Calculated properties

tetragonal PbO2 (lead(IV) oxide) (space group I41/amd), +3% biaxial strain parallel to (100) by optPBE-vdW -> average DOS within approximately ±0.2 eV of the Fermi level 0.772 states/eV per atom, elastic strain energy 13.36 meV per atom, mean in-plane normal stress in the tension-positive convention 4.095 GPa
gamma-silicon nitride (space group Fd-3m), ε_[110] = +1.6%, uniaxial by HSE -> cell volume per atom 8.3 Å3/atom; vs lab value: unstrained Si3N4 (P63/m): volume = 10.39 Å³/atom (150 K, diffraction)
rhombohedral V2Ta2C3 (space group R3m) by PET-OMAD-S (machine-learned potential) -> cell volume per atom 10.9 Å3/atom
NbW2MoTe8 (space group P3m1) by rVV10 -> wavenumber of the lowest-lying optical phonon at the Brillouin zone centre (negative if imaginary) 14.96 1/cm
CdTeSe2 (space group C2/m) by DFT-LDA -> enthalpy of formation -0.19 eV per atom
rhombohedral Ni3Cu3C2 (space group R32) by PET-OMat-S (machine-learned potential) -> enthalpy of formation 0.28 eV per atom
Na2AgTlF6 (space group R3) by GGA-PBEsol -> calculated minimum vertical band gap 0.791 eV
monoclinic PbCr (space group P21) by MACE-MPA-0 (machine-learned potential) (remark: doubtful) -> cell volume per atom 22.0 Å3/atom
monoclinic Sn2InAu6 (space group C2/m) by BLYP (remark: doubtful: it includes the strain energy of another functional's geometry) -> enthalpy of formation 0.08 eV per atom
triclinic C10H12O8 (space group P-1), at a pressure of 1.5 GPa by DSH -> calculated minimum vertical band gap 6.957 eV
InSiTe3, sheet, -3% biaxial strain in its plane by GLLB-SC -> calculated band gap 1.42 eV
monoclinic Cs2UO2Cl4 (dicesium uranyl tetrachloride) (space group C2/m), +2.25% biaxial strain parallel to (001) by LDA+U -> calculated minimum vertical band gap 3.109 eV
tetragonal Al7Ni3Pt2Co2 (space group P4/mmm), -2% biaxial strain parallel to (001) by GGA-PBEsol -> lattice parameter a 2.794 Å, lattice parameter c 21.89 Å, mass per unit volume 8.480 g/cm³, average nearest-neighbour interatomic distance 2.490 Å, d_min(Co–first shell) 2.443 Å, maximum first-shell bond length around cobalt 2.461 Å
monoclinic C2H5N3O3 (space group Cc) by r2SCAN+D3(BJ) -> cell volume per atom 8.1 Å3/atom; vs lab value: volume = 8.42 Å³/atom (77 K, diffraction)
rhombohedral RhCo3Ru (space group R3m) by PBEsol+DMFT -> calculated band gap 0.00 eV
tetragonal Ni2Pt2Fe3Mn3 (space group P4mm), at a pressure of 6 GPa by GGA-PBEsol -> total magnetic moment per atom 1.74 Bohr magnetons per atom
rhombohedral InLa3Ba3O9 (space group R3) by HSE12 -> calculated minimum vertical band gap 4.672 eV
rhombohedral ZnMg4S5 (space group R-3m), lattice parameters set to Mg4ZnSe5 values by HSE -> calculated band gap 2.57 eV
trigonal AlNdSi2 (space group P-3m1), ε_biax = +2.4% in the (0001) plane, all other strains zero by r²SCAN (remark: doubtful: the cell isn't fully relaxed) -> total magnetic moment per atom 0.86 Bohr magnetons per atom
CoNi5S8 (space group F-43m) by SevenNet-l3i5 (machine-learned potential) -> enthalpy of formation -0.40 eV per atom
CdHg3Mg4S2Se6 (space group Cm), +2% uniaxial strain along [010], other dimensions held by PET-MAD-S 1.6 (machine-learned potential) -> elastic strain energy 2.344 meV per atom, uniaxial stress σ (positive in tension) 1.383 GPa
trigonal selenium (space group P3121) by GLLB-SC -> calculated band gap 1.53 eV; vs lab value: band gap = 1.8 eV (grey (trigonal))
orthorhombic La4AsPTe2 (space group Pmm2), -2% biaxial strain parallel to (001) by PET-MAD-S 1.6 (machine-learned potential) -> cell volume per atom 30.6 Å3/atom
tetragonal Cu5AgP (space group P4/mmm) by vdW-DF2 -> enthalpy of formation 0.08 eV per atom